Compound, Space group, Case, Method, Remark, Computed band gap E_g [eV], measured
AlAs₆In₆Sb, R3m, P = 4 GPa, HISS+SOC, -, 0.31, -
Cd₃STe₄Zn₂, Cm, "biaxial ε_∥ = -2.4%, (010) plane", HISS, -, 2.12, -
hexagonal zinc telluride, P6₃mc, under +1.2% shear between [11-20] and [0001], DSH, -, 2.52, "ZnTe (P63mc): band gap 2.3 eV (nanostructure, micro-photoluminescence of single nanowires at room temperature)"
Ca₄Cs₂KRbSb₄, I4mm, -, HSE06, -, 2.12, -
Al₂GaN₃, Immm, P = 6 GPa, DSH, -, 4.98, "Al2GaN3 (alloy, P63mc): band gap 4.87 eV (film, optical transmittance and reflectance)"
ferroelectric lithium tantalate, -, "biaxial ε_∥ = +1.6%, (10-10) plane", SCAN0, -, 6.29, "unstrained LiTaO3 (R3c): band gap 4.53 eV (powder, diffuse reflectance)"
AlIn₂N₄Sc, Cmmm, "uniaxial ε_[001] = -3%, ε_⊥ = 0", DD-RSH-CAM, -, 2.36, -
SrLa2S2F4, I4/mmm, +1% biaxial strain in the (001) plane, r²SCAN+rVV10, -, 2.24, -
NaTbO2, I41/amd, +0.5% biaxial strain in the (001) plane, HISS, -, 5.96, -
AlNiW₂, Pmm2, -, HSE06, -, 0.00, -
TiPd2Cu, I4/mmm, -, HSE06, -, 0.00, -
B₂Ga₅InP₈, R3m, -, LDA, doubtful: the gap is so narrow that the bands may be crossed or inverted, 0.05, -